Superconducting temperature: calculated and measured

tetragonal Nb5Ge3
- calculated, r2SCAN, by Allen and Dynes formula: 0.67 K
- calculated, DFT-r2SCAN: 0.59 K
- calculated, r2SCAN, by McMillan's formula: 0.66 K
- measured: 1.02 K

Ta3Sn (Pm-3n)
- calculated, r2SCAN, by McMillan's formula: 17 K
- calculated, anisotropic Eliashberg theory in r2SCAN: 19.6 K
- calculated, r2SCAN, by Allen and Dynes formula: 20 K
- calculated, DFT-r2SCAN: 20 K
- calculated, PBEsol + spin-orbit coupling, by McMillan's formula: 17 K
- measured: 8.35 K (A15, highly ordered)
- measured: 6.2 K
- measured: 6.4 K (A15)
- measured: 8.4 K (A15, highest reported, composition may deviate from 3:1)

LaRh3B2 (P6/mmm)
- calculated, r2SCAN, by McMillan's formula: 6.9 K
- calculated, isotropic Eliashberg theory in r2SCAN: 6.5 K
- calculated, anisotropic Eliashberg theory in r2SCAN: 7.6 K
- calculated, DFT-r2SCAN: 6.1 K
- calculated, r2SCAN, by Allen and Dynes formula: 7.3 K
- measured: 2.7 K (CeCo3B2 type)

RuB2 (Pmmn)
- calculated, DFT-r2SCAN: 0.48 K
- calculated, anisotropic Eliashberg theory in PBEsol: 0.9 K
- calculated, r2SCAN, by McMillan's formula: 0.57 K
- calculated, isotropic Eliashberg theory in r2SCAN: 0.5 K
- calculated, r2SCAN, by Allen and Dynes formula: 0.58 K
- measured: 1.5 K (by magnetic susceptibility, on a polycrystal)

IrGe (Pnma)
- calculated, Eliashberg theory (on r2SCAN's linear response, with PBEsol's spin-orbit correction), by isotropic Eliashberg theory: 4.3 K
- calculated, DFT-r2SCAN: 4.1 K
- calculated, PBEsol + spin-orbit coupling, by McMillan's formula: 3.9 K
- calculated, isotropic Eliashberg theory in r2SCAN: 4.1 K
- calculated, PBEsol + spin-orbit coupling: 3.5 K
- measured: 4.7 K

LaNiSi (I41md)
- calculated, DFT-r2SCAN: 5.3 K
- calculated, anisotropic Eliashberg theory in PBEsol: 3.5 K
- calculated, isotropic Eliashberg theory in PBEsol: 3.3 K
- calculated, r2SCAN, by Allen and Dynes formula: 6.1 K
- calculated, r2SCAN, by McMillan's formula: 5.9 K
- measured: 1.25 K (by magnetic susceptibility, on a polycrystal)
- measured: 1.23 K

La3Ni2B2N3 (I4/mmm)
- calculated, DFT-r2SCAN: 1.4 K
- calculated, r2SCAN, by Allen and Dynes formula: 1.7 K
- calculated, anisotropic Eliashberg theory in PBEsol: 1.5 K
- calculated, isotropic Eliashberg theory in PBEsol: 1 K
- calculated, isotropic Eliashberg theory in r2SCAN: 1.4 K
- measured: 12 K (the lower end of 12–13 K)
- measured: 15 K
- measured: 14 K

A15 Zr3Au
- calculated, Eliashberg theory (on r2SCAN's linear response, with PBEsol's spin-orbit correction), by isotropic Eliashberg theory: 2.7 K
- calculated, PBEsol + spin-orbit coupling, by McMillan's formula: 3.4 K
- calculated, DFT-r2SCAN: 3.3 K
- calculated, r2SCAN, by Allen and Dynes formula: 3.7 K
- calculated, PBEsol + spin-orbit coupling: 3.2 K
- measured: 0.92 K

NiAs-type PtSn (P63/mmc)
- calculated, DFT-r2SCAN: 0 K
- calculated, Eliashberg theory (on r2SCAN's linear response, with PBEsol's spin-orbit correction), by isotropic Eliashberg theory: 0 K
- calculated, PBEsol + spin-orbit coupling: 0 K
- measured: 0.37 K (B8_1)

LiFeP (P4/nmm)
- calculated, isotropic Eliashberg theory in PBEsol: 0 K
- calculated, anisotropic Eliashberg theory in PBEsol: 0 K
- measured: 6 K
- measured: 4.9 K (at the transition's onset, by radio-frequency susceptibility, on a single crystal)

LaGe5 (Immm)
- calculated, r2SCAN, by McMillan's formula: 7.8 K
- calculated, isotropic Eliashberg theory in PBEsol: 5.6 K
- calculated, r2SCAN, by Allen and Dynes formula: 8.4 K
- calculated, anisotropic Eliashberg theory in PBEsol: 5.8 K
- calculated, DFT-r2SCAN: 7.7 K
- measured: 7 K (by magnetic susceptibility and resistivity, on a powder)

La3S4 (I-43d)
- calculated, anisotropic Eliashberg theory in r2SCAN: 16.6 K
- calculated, anisotropic Eliashberg theory in PBEsol: 13.7 K
- calculated, r2SCAN, by McMillan's formula: 15 K
- calculated, DFT-r2SCAN: 16 K
- calculated, isotropic Eliashberg theory in PBEsol: 13.1 K
- measured: 8.25 K (6.5e+21 carriers per cm³)
- measured: 8.2 K (Th3P4 type)
- measured: 8.3 K

rock-salt NbC (Fm-3m)
- calculated, DFT-r2SCAN: 16 K
- calculated, isotropic Eliashberg theory in PBEsol: 11.3 K
- calculated, anisotropic Eliashberg theory in r2SCAN: 16.8 K
- calculated, r2SCAN, by Allen and Dynes formula: 18 K
- calculated, isotropic Eliashberg theory in r2SCAN: 16.3 K
- measured: 11.5 K (B1)
- measured: 11.1 K (B1 (NaCl), maximum reported, may be off-stoichiometric)
- measured: 10.3 K
- measured: 11 K (B1, near-stoichiometric, C/Nb 0.98-1.00)

A15 Nb3Sn
- calculated, anisotropic Eliashberg theory in r2SCAN: 22.9 K
- calculated, isotropic Eliashberg theory in r2SCAN: 22.3 K
- calculated, isotropic Eliashberg theory in PBEsol: 33.7 K
- calculated, anisotropic Eliashberg theory in PBEsol: 32.1 K
- measured: 18.1 K (by four-point resistivity, on a polycrystal)
- measured: 18 K (A15, approximate)
- measured: 18.3 K (maximum value)
- measured: 18.05 K (maximum reported value)

RuB2-type OsB2
- calculated, anisotropic Eliashberg theory in PBEsol: 1.1 K
- calculated, isotropic Eliashberg theory in PBEsol: 1 K
- measured: 2.1 K (by heat capacity, on a single crystal)

In3Te4 (R-3m)
- calculated, PBEsol + spin-orbit coupling, by Allen and Dynes formula: 0.21 K
- calculated, PBEsol + spin-orbit coupling: 0.18 K
- calculated, PBEsol + spin-orbit coupling, by McMillan's formula: 0.21 K
- measured: 1.25 K